DFT-r2SCAN predicts that AgCuP2S2 (P31) has a magnetization M of 0.0 μB per atom. DFT-r2SCAN predicts that a (123)-oriented surface of tetragonal LiZnGeTaN₄ (I4̄, No. 82) (remark: may be polar) has an E_surf of 1.9 J/m^2. r²SCAN+rVV10 gives tetragonal HgZnSnS₄ (I4̄, No. 82) a theoretical Eg (direct) of 1.67 eV. DFT-HSE06 gives HfSi2As2S2 (P-3m1) a theoretical band-gap energy of 0.7 eV. DFT-r2SCAN gives a (022̄1)-oriented surface of trigonal Na₁₂Sr₂Ca(CN₂)₉ (P3̄m1, No. 164) an E_surf of 0.8 J/m^2. DFT-r2SCAN predicts that rhombohedral Sc₂HfB₄N (R3̄m, No. 166) has a magnetization M of 0.0 μB per atom. r²SCAN, for the best-conducting or the mean polarisation predicts that tetragonal Na₄RuSi (P4/nmm, No. 129) (remark: above a zero of ε1 at 3.92 eV that is too damped to count) has a lowest plasmon excitation energy (polarization-averaged or polarized along the best-conducting direction) of 6.70 eV. When Sc2O3 (Ia-3) is measured, the thermal conductivity is 16.5 W/(m K) (295 K). Boltzmann equation in the hybrid HSE06 predicts that cubic Sc₂O₃ (Ia3̄, No. 206) has a HSE06 BTE fraction of phonon thermal conductivity arising from intermode tunneling at 300 K of 9.00 %, a max/min LTC anisotropy at 300 K (DFT-HSE06 + BTE) of 1.00, a κL along the lowest-κ direction at 300 K (HSE06, BTE) of 14.25 W m⁻¹ K⁻¹, an average phonon linewidth-to-frequency ratio at 300 K from the Boltzmann transport equation with HSE06 of 1.20 % and a directionally averaged HSE06 κL at 300 K of 14.25 W m⁻¹ K⁻¹. r²SCAN+U gives rhombohedral NiZr(BO₃)₂ (R3̄, No. 148) a ρ of 4.55 g/cm3 and an energy relative to competing phases of 13 meV per atom. DFT-HSE06 predicts that cubic Li₃Al₂(AsO₄)₃ (Ia3̄d, No. 230) has a theoretical Eg (direct) of 5.66 eV, a theoretical band gap in the presence of spin-orbit coupling of 5.66 eV, a ρ of 4.04 g/cm3 and an energy relative to competing phases of 41 meV per atom. Boltzmann equation in PET-OMat, on a structure that the potential relaxed and DFT didn't predicts that rhombohedral IrVB₂O₆ (R3̄, No. 148) (temperature: 300, grain: 50) has a mean LTC in 50 nm grains at 300 K from Boltzmann transport calculations using a machine-learned force field of 12.16 W m⁻¹ K⁻¹. r²SCAN+U gives orthorhombic BaCu₁₄O₈ (Pban, No. 50) a lattice thermal conductivity along the a axis at 300 K from the Boltzmann transport equation with r2SCAN+U of 1.41 W m⁻¹ K⁻¹, a b-axis lattice thermal conductivity κl at T = 300 K from Boltzmann transport theory at the r²SCAN+U level of 1.28 W m⁻¹ K⁻¹, a lattice thermal conductivity along the c axis at 300 K (BTE, r2SCAN+U) of 0.65 W m⁻¹ K⁻¹, a lattice thermal conductivity along the most conductive direction at 300 K (BTE, r2SCAN+U) of 1.41 W m⁻¹ K⁻¹, a Λ50 (r2SCAN+U phonon BTE, 300 K) of 4.5 nm and an average lattice thermal conductivity of the isotopically pure crystal at 300 K (BTE, r2SCAN+U) of 1.13 W m⁻¹ K⁻¹. As measured, GeP (tetragonal high-pressure phase (distorted NaCl), quenched, I4mm) has a density of 4.9 g/cm³ (X-ray density). DFT-r2SCAN predicts that GeP (P42/m) has a ρ of 3.71 g/cm3, an energy relative to competing phases of 62 meV per atom and a cohesion energy of 3.60 eV per atom. DFT-r2SCAN predicts that orthorhombic LiAl₃Si₆ (Pmma, No. 51) has a ρ of 2.31 g/cm3, an energy relative to competing phases of 60 meV per atom, a cohesion energy of 4.05 eV per atom and a DOS at EF of 0.13 per eV per atom. HSE06 with spin-orbit coupling where it matters, over all directions gives Cd5SeS4 (R3m) a me* of 0.17 mₑ. r²SCAN+U gives Mn2HfO6 (P-31m) a bulk modulus B0 of 237 GPa.